DFT results

DFT-LDA gives TiCl3 [P-31m] a largest single-site spin moment (m$_{max}$) of 0.836 μB.
DFT (PBE) gives rutile-type zinc(II) fluoride (+2.4% (001) biaxial strain, out-of-plane dimension fixed) a min. optical phonon freq. at Γ (imag. as negative) of 92.35 cm-1.
MACE-MPA-0 (machine-learned potential) gives Au$_2$SrSnO$_4$ [P$\bar{3}$m1] an elastic modulus C$_{44}$ of 12.83 GPa, an isotropic Poisson ratio (VRH) of 0.359, a longitudinal wave speed c$_L$ in a polycrystal of 3.236 km s⁻¹, an isotropic aggregate V$_S$ of 1.518 km s⁻¹ and a Debye temperature from elastic constants of 195.0 K.
DFT (PBEsol) gives HfWO5 [Pm] (-3% biaxial strain in the (010) plane, other dimensions held) (remark: doubtful) a longest W bond length in the first coordination shell of 1.985 Å.
DFT (PBEsol) predicts that Rb$_2$HgF$_4$ [I4/mmm] has a ρ$_{calc}$ of 5.157 g/cc, an average nearest-neighbor distance of 2.378 Å, a unit cell dimension a of 4.601 Å, a c lattice constant of 13.61 Å and a mean distance between the rubidium site and the 9 closest atoms of 3.077 Å. When Rb2HgF4 (I4/mmm) is measured, a = 4.556 Å (single crystal, single-crystal diffraction).
DFT (PBE) gives Li$_4$AuF$_5$ [R$\bar{3}$m] (fixed Li$_4$AgF$_5$ cell) a hole effective mass m$_h$* harmonically averaged over directions of 0.992 m_e.
rVV10 gives Ga2B4N5As [Cm] a formation enthalpy of -0.6 eV/atom.
LAK predicts that A15 trichromium silicide (-3.6% (111) biaxial strain) has an atomic volume of 11 Å³/atom. Experimentally, unstrained Cr3Si (Pm-3n) has a volume of 11.81 Å³/atom (diffraction).
PET-OMat-S (machine-learned potential) gives LiPC2O6 [R32] an atomic volume of 10 Å³/atom.
DFT (PBEsol) gives Sn2GeSi7 [R3m] (+3% biaxial strain in the (0001) plane, other dimensions held) a D(E) averaged from about 0.2 eV below to about 0.2 eV above E$_F$ of 0.066 states/eV per atom, an elastic strain energy of 20.86 meV per atom and a mean in-plane stress σ$_∥$ (positive = tensile) of 4.707 GPa.
DFT (PBEsol) gives LiScTe$_4$ [P2$_1$/c] (+2.25% [010]/[001] shear strain) an average nearest-neighbor distance of 2.817 Å, a shortest bond length from Li to its first coordination sphere of 2.860 Å and a longest Li bond length in the first coordination shell of 2.954 Å.
r²SCAN+rVV10 gives CoVS$_2$Se$_2$ [P$\bar{6}$m2] a magnetic moment of 0.2 Bohr magnetons per atom.
HSE06 hybrid DFT gives CrNbO$_4$ (chromium orthoniobate) [Cmmm] a magnetic moment of 0.5 Bohr magnetons per atom.
r2SCAN meta-GGA predicts that TiFeH$_2$ [Cmmm] (relaxed from Cmmm) has a magnetic moment of 0.3 Bohr magnetons per atom.
DFT-LDA predicts that Ga2AlPAs2 [I-4m2] has a m$_e$* of 0.08 m_e.
r2SCAN meta-GGA gives Al$_2$PCl [Pmn2$_1$] (remark: doubtful: it includes the strain energy of another functional's geometry) a formation enthalpy of -0.7 eV/atom.
GW (G₀W₀@PBE) gives NaCl-type barium monosulfide a calculated energy gap of 3.5 eV. In the lab, it shows a band gap of 4.0 eV.
r2SCAN meta-GGA gives Ga$_3$N$_2$As [P3m1] (-0.5% (0001) biaxial strain) an ε$_{zz}$ (z normal to the (0001) plane) of 0.237 %.
DFT (PBEsol) gives SrHfAu$_8$Sb$_4$ [C2/m] a D(E) averaged from about 0.4 eV below to about 0.4 eV above E$_F$ of 0.420 states/eV per atom.
PW91 gives a freestanding sheet of Ge$_2$N$_2$Te an electron work function of 5.3 eV.
r²SCAN+rVV10 gives WMoS4 [P-6m2] a bulk elastic modulus of 59 GPa.
r2SCAN meta-GGA predicts that La2Mn2O3Se2 [I4/mmm] (-3% uniaxial strain along [100], other dimensions held) has a magnetic moment of 0.0 Bohr magnetons per atom.
DFT (PBE) gives In$_2$GaAl$_3$N$_6$ [P31m] (under uniaxial strain of -2.4% in the [0001] direction) a hole effective mass m$_h$* harmonically averaged over directions of 0.537 m_e, an elastic strain energy of 6.458 meV per atom and an axial stress under uniaxial loading (tensile positive) of -6.663 GPa.
PBE0@PBE predicts that CsRbSnF$_6$ [P3m1] (+2% (10$\bar{1}$0) biaxial strain) has a calculated lowest direct band-gap energy E$_{dir}$ of 8.555 eV.
DFT (PBE) gives MgEu [Pm$\bar{3}$m] an average Fermi velocity of 2.315 10⁵ m/s and a largest single-site spin moment (m$_{max}$) of 6.607 μB.
DFT (PBE) predicts that MgNiO$_2$ [C2/m] (+1.5% (001) biaxial strain) (remark: doubtful) has a unit cell dimension a of 15.73 Å, a lattice constant b of 3.039 Å, a c lattice constant of 5.109 Å, a ρ$_{calc}$ of 4.982 g/cc, an average nearest-neighbor distance of 2.084 Å and a shortest bond length from Mg to its first coordination sphere of 2.073 Å.
SevenNet-0+D3(BJ) (machine-learned potential) gives InGaS$_2$ [R3m] an atomic volume of 24 Å³/atom.
MACE-MPA-0 (machine-learned potential) predicts that Hf$_2$VCN$_2$ [I4mm] (remark: not the ground state) has a formation enthalpy of -1.3 eV/atom.
DFT-LDA gives hexagonal mercury oxide a calculated energy gap of 1.1 eV. In experiments on HgO (Pnma), the band gap is 2.2 eV.
DFT (PBEsol) gives Co3Ge2S2 [R-3m] (-2.4% uniaxial strain along [0001]) a D(E) averaged from about 0.2 eV below to about 0.2 eV above E$_F$ of 0.581 states/eV per atom, a degree of spin polarisation around E$_F$ of 17.46 %, a largest single-site spin moment (m$_{max}$) of 0.205 μB, an elastic strain energy of 5.317 meV per atom and an axial stress under uniaxial loading (tensile positive) of -5.712 GPa.
MACE-MPA-0 (machine-learned potential) predicts that NaTiNBr [R3m] (+3% biaxial strain in the (0001) plane, other dimensions held) has an elastic strain energy of 16.64 meV per atom and a mean in-plane stress σ$_∥$ (positive = tensile) of 5.037 GPa.
PET-OMat-S (machine-learned potential) predicts that Cs$_2$NaCoF$_6$ [Fm$\bar{3}$m] (under uniaxial strain of -0.5% in the [111] direction) has an atomic volume of 17 Å³/atom.